First-principles data

crystal, space group, case, functional, remark, result, experimental value
CsIO₆Ti, P312, -, LDA, -, mean electronic dielectric constant ε_∞ 3.577; orientationally averaged refractive index in the long-wavelength limit 1.891; n_e − n_o -0.381, -
SrGeO3, Pm-3m, at 10 GPa, HLE16, -, mean electronic dielectric constant ε_∞ 4.008; orientationally averaged refractive index in the long-wavelength limit 2.002; n_e − n_o 0.000, -
TeZn, P4₂/mnm, -, r²SCAN, -, mean electronic dielectric constant ε_∞ 7.318; average lattice thermal conductivity at 300 K 6.050 W m-1 K-1; in-plane (⊥ c) lattice thermal conductivity at 300 K 5.215 W m-1 K-1; lattice thermal conductivity κ_L along c at 300 K 7.719 W m-1 K-1; average lattice thermal conductivity of the isotopically pure crystal at 300 K 6.211 W m-1 K-1; orientationally averaged refractive index in the long-wavelength limit 2.705, "TeZn (F-43m): electronic permittivity 7.28 (300 K), thermal conductivity 18 W/(m K) (300 K), refractive index 3.1 (300 K, near the band gap, on its long-wavelength side); TeZn (cubic, F-43m): thermal conductivity 18 W/(m K) (300 K)"
O₂Si, C2, +1.5% axial strain along [100] at fixed cross-section, EV93, -, mean electronic dielectric constant ε_∞ 2.003; orientationally averaged refractive index in the long-wavelength limit 1.415, "unstrained O2Si (amorphous): electronic permittivity 2.25; unstrained O2Si (quartz, P3121): refractive index 1.555 (average index)"
Ca₄NPTe, Cmcm, in the unit cell of Ca₄NAsTe, GGA-PBEsol, doubtful, mean electronic dielectric constant ε_∞ 8.004; orientationally averaged refractive index in the long-wavelength limit 2.829, -
InLaS₃, Pnma, -, r²SCAN, -, mean electronic dielectric constant ε_∞ 7.357; orientationally averaged refractive index in the long-wavelength limit 2.712, -
NaH3N3C3O3Cl, R3m, "-2.25% biaxial strain in the (0001) plane, other dimensions held", r2SCAN+D4, -, mean electronic dielectric constant ε_∞ 2.378; orientationally averaged refractive index in the long-wavelength limit 1.542; n_e − n_o -0.240, -
BaI₆Rb₂Sr, R3, -, r2SCAN+D4, -, mean electronic dielectric constant ε_∞ 2.872; orientationally averaged refractive index in the long-wavelength limit 1.695; n_e − n_o -0.005, -
Mg₂O₄Sn, Pbam, -, SOGGA, -, mean electronic dielectric constant ε_∞ 3.600; orientationally averaged refractive index in the long-wavelength limit 1.897, -
Cd2SiS4, I-42m, +3% uniaxial strain along [100], r2SCAN+D4, -, mean electronic dielectric constant ε_∞ 4.849; orientationally averaged refractive index in the long-wavelength limit 2.202, -
AsN₂O₂Sb, P1, -, GGA-PBEsol, -, mean electronic dielectric constant ε_∞ 4.284; orientationally averaged refractive index in the long-wavelength limit 2.070, -
Ba₂BrLuO₃, P4/nmm, -, GAM, -, mean electronic dielectric constant ε_∞ 3.909; orientationally averaged refractive index in the long-wavelength limit 1.977; n_e − n_o 0.033, -
NaCl-type RaSe, -, -, r²SCAN, -, mean electronic dielectric constant ε_∞ 4.617; orientationally averaged refractive index in the long-wavelength limit 2.149; n_e − n_o 0.000, -
GeO₃Zn, R3̄, in the unit cell of ZnSnO₃, GGA-PBEsol, doubtful, mean electronic dielectric constant ε_∞ 5.224; orientationally averaged refractive index in the long-wavelength limit 2.286, -
MgS₃Se₃Zn₅, P3m1, "ε_biax = +2.4% in the (0001) plane, all other strains zero", r2SCAN+D3(BJ)-ATM, -, mean electronic dielectric constant ε_∞ 5.528; orientationally averaged refractive index in the long-wavelength limit 2.351; n_e − n_o -0.034, -
ferroelectric LiO₃Ta, R3c, -, GGA-PBEsol, -, mean electronic dielectric constant ε_∞ 5.099; orientationally averaged refractive index in the long-wavelength limit 2.258; n_e − n_o 0.024, "electronic permittivity 4.497 (single crystal, in the basal plane, 300 K, polarized infrared reflectivity), refractive index 2.176 (trigonal, at 633 nm), size of the birefringence 0.002 (at 632.8 nm)"
Ag₄S₃Se₅Si₂Zn₂, P1, -, GGA-PBEsol, doubtful, mean electronic dielectric constant ε_∞ 7.722; orientationally averaged refractive index in the long-wavelength limit 2.779, -
AtBa₂O₆Rb, R3̄, -, EV93, -, mean electronic dielectric constant ε_∞ 3.527; orientationally averaged refractive index in the long-wavelength limit 1.878; n_e − n_o -0.002, -
CdAlGaSe3Te, P1, -, GGA-PBEsol, -, mean electronic dielectric constant ε_∞ 7.650; orientationally averaged refractive index in the long-wavelength limit 2.766, -
I₂Li₅N, Immm, -, AK13, -, mean electronic dielectric constant ε_∞ 3.524; orientationally averaged refractive index in the long-wavelength limit 1.877, -
Cs₂I₆Po, I4/m, "ε_biax = +4.5% in the (001) plane, all other strains zero", GGA-PBEsol, -, mean electronic dielectric constant ε_∞ 4.709; orientationally averaged refractive index in the long-wavelength limit 2.170; n_e − n_o 0.012, -
Ge₂O₈SnZr, Imm2, -, GGA-PBEsol, -, mean electronic dielectric constant ε_∞ 4.834; orientationally averaged refractive index in the long-wavelength limit 2.199, -
Ba₂S₂Se, Cmc2₁, -, r2SCAN+D4, -, mean electronic dielectric constant ε_∞ 5.929; orientationally averaged refractive index in the long-wavelength limit 2.435, -
Br₅Fr₂IRb₄, C2/m, -, GGA-PBEsol, -, mean electronic dielectric constant ε_∞ 2.711; orientationally averaged refractive index in the long-wavelength limit 1.646, -
CdBeSSe, P-4m2, -, r2SCAN+D4, -, mean electronic dielectric constant ε_∞ 5.752; orientationally averaged refractive index in the long-wavelength limit 2.398; n_e − n_o 0.075, -
HgMg₃Te₄, Amm2, -, r²SCAN, doubtful, mean electronic dielectric constant ε_∞ 6.373; orientationally averaged refractive index in the long-wavelength limit 2.524, -
GaAl4Sb5, I-4, -, GGA-PBEsol, doubtful, mean electronic dielectric constant ε_∞ 12.83; orientationally averaged refractive index in the long-wavelength limit 3.582, -
MoO₄Zn, I4₁/a, -, SG4, -, mean electronic dielectric constant ε_∞ 5.353; orientationally averaged refractive index in the long-wavelength limit 2.314; n_e − n_o -0.196, -
Al₃C₂GaO₂, Fmm2, -, AM05, doubtful, mean electronic dielectric constant ε_∞ 5.755; orientationally averaged refractive index in the long-wavelength limit 2.399, -
AlSbTeZn, R3m, +1% strain applied along the [11̄00] axis, AK13, -, mean electronic dielectric constant ε_∞ 8.145; orientationally averaged refractive index in the long-wavelength limit 2.854, -
NaO₂Sb, C2/c, -, r2SCAN+D3(BJ)-ATM, -, mean electronic dielectric constant ε_∞ 4.084; orientationally averaged refractive index in the long-wavelength limit 2.021, -
Al₂F₇K, Cmmm, -, r2SCAN+D3(BJ)-ATM, -, mean electronic dielectric constant ε_∞ 2.060; orientationally averaged refractive index in the long-wavelength limit 1.435, -